[PBE] ferroselite (iron diselenide), (010) face, 14.5 Å film (remark: doubtful): E_vac − E_CBM = 4.89 eV
[PBEsol] Sn3SeTe2 (P-3m1), (11-20) face, 4.4 Å film: E_vac − E_CBM = 3.76 eV
[HSEsol] BiSbTe3 (P21/m), freestanding sheet, 2 layers: E_vac − E_CBM = 4.39 eV
[PBEsol+D3] In2Al2PAs3 (Cm), (010) surface, 4.1 Å film: E_vac − E_CBM = 3.55 eV
[PBE] GaBP2 (P3m1), (11-20) face, 7.0 Å film: E_vac − E_CBM = 4.23 eV
[HSE06@PBE] indium(II) selenide (InSe) (R3m), freestanding sheet, 2 layers: E_vac − E_CBM = 4.32 eV [lab value: InSe (layered, R3m): electron affinity = 4.45 eV (few layers)]
[optB86b-vdW] BiSbSe2Te (R3m), freestanding sheet, 1 layer: E_vac − E_CBM = 4.82 eV
[HSE06@PBE] cubic potassium silicofluoride (Fm-3m), (110) face, 5.7 Å film: E_vac − E_CBM = 1.16 eV
[rev-vdW-DF2] BAs (P-6m2), sheet, 4 layers (remark: doubtful): E_vac − E_CBM = 4.62 eV
[PBE] monoclinic hafnium dioxide (P21/c), (001) face, 10.6 Å film: E_vac − E_CBM = 2.86 eV [lab value: HfO2 (phase not stated): electron affinity = 2.7 eV]
[LDA] tungsten(IV) sulfide (WS2) (P63/mmc), freestanding sheet, 1 layer: E_vac − E_CBM = 4.05 eV [lab value: WS2 (R3m): electron affinity = 3.62 eV (film, 1 layer, inverse photoemission with UPS)]
[HSE06@PBE] indium sesquioxide (In2O3) (C2/c), (001) face, 7.9 Å film: E_vac − E_CBM = 4.78 eV [lab value: In2O3 (Ia-3): electron affinity = 4.45 eV]
[r2SCAN] Bi3SbO2S4, freestanding sheet (remark: doubtful): E_vac − E_CBM = 3.42 eV
[rev-vdW-DF2] titanium(IV) oxide(B), (100) face, 5.9 Å film: E_vac − E_CBM = 4.86 eV [lab value: TiO2 (phase not stated): electron affinity = 4.2 eV (approximate, solar cell photoanode)]
[HSE06@PBE] MgPbSeTe (R3m), (11-20) face, 4.3 Å film: E_vac − E_CBM = 3.07 eV
[r2SCAN] galena (lead sulphide), (001) face, 5.9 Å film: E_vac − E_CBM = 2.55 eV [lab value: PbS (Fm-3m): electron affinity = 4.6 eV (300 K)]